First-principles data

Nb4Ru3Mo2 in P-3m1 by MACE-MPA-0 (machine-learned potential) -> volume 16.2 Å³ per atom
ScAlNAs in R3m by HISS -> volume 17.8 Å³ per atom
BaSrBi2S5 in Cm by GGA-PBEsol -> volume 28.6 Å³ per atom
BaAu5Zn in I-4m2 by GGA-PBEsol -> volume 19.8 Å³ per atom
SrZn5 in P6/mmm by vdW-DF2 -> volume 21.7 Å³ per atom [experimental value: SrZn5 (Pnma): volume 19.59 Å³/atom (diffraction)]
Sn3Ge2Si in P3m1 by r2SCAN+rVV10 -> volume 27.9 Å³ per atom
MgCd3S2Se2 in R3m, external pressure of 4.5 GPa by vdW-DF3-opt1 -> volume 24.3 Å³ per atom
TiIrRhGa in F-43m by DFT-LDA -> volume 13.8 Å³ per atom
Ba3As2O8 in R-3m by PET-OMAD-S (machine-learned potential) -> volume 15.7 Å³ per atom [experimental value: volume 15.63 Å³/atom (diffraction)]
GaPO2S2 in P1 by GGA-PBEsol -> volume 18.9 Å³ per atom
GaAsO4 in I41/amd by GGA-PBEsol -> volume 10.4 Å³ per atom [experimental value: GaAsO4 (P3121): volume 13.63 Å³/atom (293 K, diffraction)]
KLi5F6 in C2/m by PET-MAD-S 1.6 (machine-learned potential) -> volume 10.1 Å³ per atom